First-principles data

BaSr3Ni4Si4 in I4mm by MACE-MPA-0 (machine-learned potential) → bulk modulus B 38 GPa
Cr6O in P-31m by GAM → electronic DOS in a window of about ±0.2 eV centered on the Fermi energy 1.210 states/eV per atom
ZrNb2WP4 in Pmm2 by DFT (r2SCAN) → total EPC strength λ 0.240, electron mean free path at 300 K 6.731 nm
Li2CdZnAs2 in R3m by hybrid DFT (HSE06) (remark: doubtful: it includes the strain energy of another functional's geometry) → formation energy per atom -0.59 eV per atom
Ta4NbMo2 in Cmmm by hybrid DFT (HSE06) → bulk modulus B 217 GPa
BaMgZrSe4 in P4/nbm, (001) plane strained biaxially by +0.8% by PET-OMat-S (machine-learned potential) (remark: without LO-TO splitting) → top zone-centre optical mode 323 cm^-1
Ta4Nb4MnFe in Cmmm, +2.4% uniaxial strain parallel to [010] by MGGAC → electronic DOS in a window of about ±0.2 eV centered on the Fermi energy 0.661 states/eV per atom
InNbO4 in Pnc2, (001) plane strained biaxially by -1.2% by DFT (PBEsol) (remark: without LO-TO splitting) → top zone-centre optical mode 829 cm^-1 [experiment: unstrained InNbO4 (P2/c): highest zone-centre phonon 817 cm⁻¹ (powder, Raman spectroscopy)]
RuCoGa2 in P4/mmm by hybrid DFT (HSE06) → softest optical mode frequency at q = 0 (negative if unstable) 138.8 cm^-1
α-Sn in Fd-3m, (001) plane strained biaxially by +1.5% by DFT (r2SCAN) → average volume per atom 36.0 Å3/atom [experiment: unstrained Sn (Fd-3m): volume 34.19 Å³/atom (diffraction)]
Fr2RbH3 in I4/mmm, (100) plane strained biaxially by -2% by DFT (PBEsol) (remark: without LO-TO splitting) → top zone-centre optical mode 666 cm^-1
Li4SrSb2 in R-3m by mBJ (remark: doubtful: the run may have ended in a false, metastable or unconverged electronic or spin state) → calculated band gap 1.27 eV